DFT results

When ZrSnO4 in Cmmm is calculated with DD-r2SCANH with spin-orbit coupling, the theoretical band gap is 4.91 eV.
When monoclinic N2O4 in P21/c is calculated with HSE, the theoretical band gap is 4.18 eV.
When CaY2Ge4O12 in P4/nbm is calculated with HSE, the theoretical band gap is 5.28 eV.
We ran HSE on Sb8S3 in P21/m and found that its theoretical band gap is 0.00 eV.
We ran HSE on Bi$_4$CdO$_9$ in P2/c, No. 13 and found that its theoretical band gap is 2.29 eV.
We ran an optimally tuned hybrid with spin-orbit coupling on Ge(TeO$_3$)$_2$ in P2$_1$/c, No. 14 and found that its theoretical band gap is 6.19 eV.
We ran HSE on Tl2CdSnTe4 in I-42m and found that its theoretical band gap is 0.76 eV.
We ran HSE on Sm2AlS in Cmcm (remark: 4f levels left out) and found that its theoretical band gap is 0.00 eV.
When double perovskite Ba$_2$NiWO$_6$ is calculated with r²SCAN, the theoretical band gap is 3.03 eV. When Ba2NiWO6 (Fm-3m) is measured, the band gap is 3.2 eV (powder, UV-visible diffuse reflectance).
We ran r²SCAN on Au5ZnGa in Cmcm and found that its theoretical band gap is 0.00 eV.
When KSrNb2O6F in Imma is calculated with DD-r2SCANH with spin-orbit coupling, the theoretical band gap is 5.06 eV.
We ran HSE06+D3 on LiInTe$_2$ in I$\bar{4}$2d, No. 122 and found that its theoretical band gap is 2.47 eV. In the lab, LiInTe2 (I-42d) shows a band gap of 1.5 eV (tetragonal, direct).
When Li3Nb7O19 in P63/m is calculated with r2SCANh, the theoretical band gap is 3.44 eV.
We ran r2SCANh on ordered Sr$_{0.5}$Ca$_{0.5}$O$_2$ in C2, No. 5 and found that its theoretical band gap is 4.71 eV.
When AuAlTe$_2$ in Ibam, No. 72 is calculated with DD-RSH-CAM with spin-orbit coupling, the theoretical band gap is 1.55 eV.
We ran r²SCAN on Er3CSe2 in Immm (remark: 4f levels left out) and found that its theoretical band gap is 0.00 eV.